Computed values

At the TM level, HfSH<sub>2</sub> (R3m, #160) shows a volume per atom of 10.7 Å3/atom.
At the LDA (VWN) level, InAuSn (F-43m) (on the lattice of InNiSn) shows a density of states within about 0.2 eV of the Fermi energy of 0.257 states/eV per atom and a mean Fermi speed of 11.48 10⁵ m/s.
At the SevenNet-l3i5 (machine-learned potential) level, RbCd<sub>2</sub>BO<sub>3</sub>Br<sub>2</sub> (R32, #155) shows a Hill shear modulus of 8.20 GPa, an aggregate Young's modulus Y (VRH) of 21.76 GPa, an elastic constant C<sub>11</sub> of 48.82 GPa, an elastic constant C<sub>12</sub> of 19.99 GPa, an elastic constant C<sub>13</sub> of 13.13 GPa and an elastic constant C<sub>33</sub> of 20.01 GPa.
According to HSE06, the Mo-Pt-Zn compound MoPt<sub>6</sub>Zn (P4/mmm, #123) has a lowest ω<sub>opt</sub>(Γ) (< 0 if imaginary) of 89.10 cm⁻¹.
At the HSE06 level, the Sc-Au-In compound ScAu<sub>4</sub>In (Cmmm, #65) (in the unit cell of YAu<sub>4</sub>In) shows a calculated energy band gap of 0.00 eV.
At the r2SCAN level, the Sr-Cu-Ga-Sn compound SrCuGa<sub>2</sub>Sn (Imm2, #44) shows a volume per atom of 21.5 Å3/atom.
At the r2SCAN level, RbTlPdF<sub>3</sub>Br (Pm, #6) shows a highest zone-center phonon frequency of the computed cell of 500.3 cm⁻¹ and an E<sub>mix</sub> (ref. Rb<sub>2</sub>PdF<sub>3</sub>Br and Tl<sub>2</sub>PdF<sub>3</sub>Br, both Amm2) of -0.253 meV atom⁻¹.
Experiment gives unstrained BP (zinc blende, F-43m) a highest zone-centre phonon of 794 cm⁻¹ (300 K, Raman scattering). According to r2SCAN+rVV10, boron monophosphide (P-6m2, #187) (-3% strain applied along the [1-100] axis) (remark: without LO-TO splitting) has a highest phonon wavenumber at q = 0 (without LO–TO splitting) of 1036 cm⁻¹.
According to HSE06, ordered W<sub>1.5</sub>Mo<sub>0.5</sub>CSi (P3m1, #156) has a calculated energy band gap of 0.00 eV.
At the rVV10 level, HfTe2 (P63mc) shows a volume per atom of 31.9 Å3/atom.
According to PBEsol, LaScS<sub>2</sub> (lanthanum scandium sulfide) (R3m, #160) has a volume per atom of 20.8 Å3/atom.
According to r2SCAN, Cs<sub>2</sub>BrClF<sub>2</sub> (I4mm, #107) has a volume per atom of 30.0 Å3/atom.
According to HSE06, Mg<sub>2</sub>TiNbO<sub>6</sub> (magnesium titanium niobium oxide) (R3, #146) (remark: doubtful) has a calculated energy band gap of 1.81 eV.
At the optPBE-vdW level, CaLaAuCu (P3m1) shows a calculated energy band gap of 0.00 eV.
At the r2SCAN level, the Co-Rh compound CoRh (Amm2, #38) (remark: doubtful) shows a lowest ω<sub>opt</sub>(Γ) (< 0 if imaginary) of 138.6 cm⁻¹.
According to AM05, Cs<sub>2</sub>MgH<sub>4</sub> (cesium magnesium hydride) (I4/mmm, #139) (+1.6% [100] uniaxial strain, lateral dimensions fixed) has a strain energy E<sub>s</sub> of 0.577 meV atom⁻¹ and an applied uniaxial stress (σ > 0 for tension) of 0.567 GPa.
According to HSE06+D3, tricarbon disulfide (Cmce, #64) (under 2 GPa) has a cell parameter a of 5.936 Å, a b-axis length of 5.027 Å, a c lattice constant of 12.60 Å, a crystallographic density D<sub>x</sub> of 1.769 g/cc, an avg. NN distance r<sub>NN</sub> of 1.378 Å and a smallest first-neighbour distance of sulfur of 1.540 Å.
At the PBEsol level, YCoAl2 (Cmcm) shows a λ of 0.425 and an electron mean free path at room temperature of 3.899 nm.
At the HSE06 level, CaAuCuSi<sub>2</sub> (calcium gold copper silicide) (F222, #22) shows a density of states within about 0.4 eV of the Fermi energy of 0.259 states/eV per atom and a highest zone-center phonon frequency of the computed cell of 440.6 cm⁻¹.
At the DD-r2SCANH level, NaRhS<sub>2</sub> (sodium rhodium sulfide) (P-3m1, #164) shows a calculated energy band gap of 1.82 eV.
According to HISS, HgZn<sub>2</sub>SeTe<sub>2</sub> (Imm2, #44) has an average electron effective mass of 0.10 m_0.
At the RPA@r2SCAN level, PbHgSe<sub>2</sub> (lead mercury selenide) (R3m, #160) shows a ΔE<sub>f</sub> of -0.20 eV atom⁻¹.
At the LDA level, CsPbCO<sub>3</sub>F (P-6m2, #187) shows a calculated lowest direct bandgap of 3.535 eV.
At the PBEsol level, rosiaite-type calcium metaantimonate (under biaxial strain of -1.5% in the (0001) plane) shows a lattice strain Δd/d<sub>0</sub> of the (0001) planes of 1.562 %.
According to r2SCAN, ordered AlTlS<sub>0.5</sub>Se<sub>1.5</sub> (P3m1, #156) (under biaxial strain of -2% in the (0001) plane) has a cell parameter a of 3.650 Å, a c lattice constant of 15.55 Å, a crystallographic density D<sub>x</sub> of 6.774 g/cc, an avg. NN distance r<sub>NN</sub> of 2.699 Å, a smallest first-neighbour distance of selenium of 2.537 Å and a d<sub>max</sub> from Se to its first coordination shell of 2.549 Å.
According to MS1, Na<sub>2</sub>NiBr<sub>5</sub> (sodium nickel bromide) (I4mm, #107) has a volume per atom of 29.6 Å3/atom.
At the r2SCAN level, ordered CdSn<sub>0.5</sub>Si<sub>0.5</sub>P<sub>2</sub> (I-4, #82) shows a calculated lowest direct bandgap of 1.577 eV.
When unstrained SnO2 (cassiterite, P42/mnm) is measured, the density is 6.99 g/cm³ (pure material). When unstrained SnO2 (rutile, P42/mnm) is measured, a = 4.738, c = 3.188 Å (299 K, X-ray diffraction). According to HSE06, tetragonal rutile stannic oxide (under biaxial strain of -1.2% in the (100) plane) has a c lattice constant of 3.150 Å, a crystallographic density D<sub>x</sub> of 7.004 g/cc, an avg. NN distance r<sub>NN</sub> of 2.048 Å, a smallest first-neighbour distance of tin of 2.048 Å, a d<sub>max</sub> from Sn to its first coordination shell of 2.059 Å and a lattice strain Δd/d<sub>0</sub> of the (100) planes of 1.531 %.
At the optB88-vdW level, CaPd3ZnAl (P2/m) shows a density of states within about 0.2 eV of the Fermi energy of 0.358 states/eV per atom.
At the SCAN+rVV10 level, ordered In<sub>0.5</sub>Ga<sub>0.5</sub>S<sub>0.5</sub>Se<sub>0.5</sub> (Pm, #6) shows a volume per atom of 25.4 Å3/atom.
As measured, AgCuS (room-temperature orthorhombic (beta), Cmc21) has a band gap of 0.9 eV (optical diffuse reflectance). According to WC, AgCuS (Cmcm) (remark: doubtful: it relaxed to a cell whose proportions differ from the given one's by over 8%) has a calculated energy band gap of 0.75 eV.
Experimentally, NaAsF6 (R-3) has a = 5.336, c = 13.979 Å (powder XRD). According to PBEsol, NaAsF6 (R-3) has a crystallographic density D<sub>x</sub> of 2.953 g/cc, an avg. NN distance r<sub>NN</sub> of 1.841 Å, a cell parameter a of 5.382 Å, a c lattice constant of 14.25 Å and a ⟨d⟩ from the Na site to its 6 NNs of 2.330 Å.